{"formula": "SnGe7", "sg": "R3m", "case": "neutral Ge vacancy (site 1 of 7), 32-atom cell, Sn-rich", "xc": "GGA-PBE", "remark": "doubtful: it includes the strain energy of another functional's geometry", "E_form [eV]": 0.71}
{"formula": "chalcopyrite MgSiP2", "xc": "DFT-LDA", "bulk modulus B [GPa]": 78}
{"formula": "Ga2AlN3", "sg": "No. 156", "case": "(11-20)-oriented surface, 6.3 Å film", "xc": "GGA-PBEsol", "electron affinity χ [eV]": 3.93}
{"formula": "α-SnS", "sg": "No. 62", "lab value": "volume 24.19 Å³/atom (diffraction)", "xc": "r²SCAN+rVV10", "volume [Å³/atom]": 24.6}
{"formula": "ordered Ge0.5Si2.5N4", "sg": "No. 6", "case": "Si_{i}^0 defect, 28-atom cell, from the pure elements", "xc": "GGA-PBE", "E_form [eV]": 5.35}
{"formula": "ordered In0.5Ga0.5P", "sg": "No. 31", "case": "Pb_{Ga} defect, under -2.25% of biaxial strain in the (001) plane, 1 in 8", "xc": "SevenNet-l3i5 (machine-learned potential)", "substitution energy [eV]": 1.63}
{"formula": "PtCuAl4", "sg": "No. 123", "case": "(101)-oriented surface, 10.1 Å film", "xc": "PET-MAD-S 1.6 (machine-learned potential)", "surface energy σ [J m-2]": 1.23}
{"formula": "BiSbBr6", "sg": "No. 146", "case": "two-dimensional structure, 3 layers", "xc": "PBE0@PBE", "electron affinity χ [eV]": 3.70}
{"formula": "4H-Au", "sg": "No. 194", "case": "(0001)-oriented surface, 4.8 Å film", "lab value": "Au (fcc, Fm-3m): mean surface energy 1.4 J/m² (solid surface tension)", "xc": "GGA-PBE", "surface energy σ [J m-2]": 0.65}
{"formula": "O1-CoO2", "sg": "No. 164", "lab value": "CoO2 (Cm): volume 10.12 Å³/atom (diffraction)", "xc": "vdW-DF-cx", "volume [Å³/atom]": 9.4}
{"formula": "wurtzite CdS", "sg": "No. 186", "case": "(10-10)-oriented surface, 14.6 Å film", "lab value": "bulk CdS (P63mc): band gap 2.42 eV (bulk)", "xc": "HSE06@PBE", "computed E_g (direct) [eV]": 2.198}
{"formula": "HfSnO4", "case": "(010) film, about 7 Å thick ({100} on the underlying tetragonal axes), with Se for the outermost O", "xc": "HSE06@PBE", "ionisation energy [eV]": 6.27}